Computed values

| formula | space group | experimental value | functional | volume [Å³ per atom] |
|---|---|---|---|---|
| Be₂IrSi | Pmmn | - | DFT-r2SCAN | 11.1 |
| CuYTe₂ | P2₁/m | - | r²SCAN+D4 | 27.6 |
| Th₃C₂N | P-3m1 | - | DFT-r2SCAN | 18.8 |
| Rh₂Te₃ | P6₃22 | - | DFT-r2SCAN | 23.1 |
| In₄Au₃La | P4/nmm | - | DFT-r2SCAN | 23.9 |
| Cu₂Pd₃Sr | P6/mmm | - | DFT-PBEsol | 17.0 |
| NbSCl | F-43m | - | vdW-DF-cx | 20.1 |
| UNa₂F₆ | P321 | UNa2F6 (P3): volume = 13.01 Å³/atom (diffraction) | r²SCAN+U | 12.7 |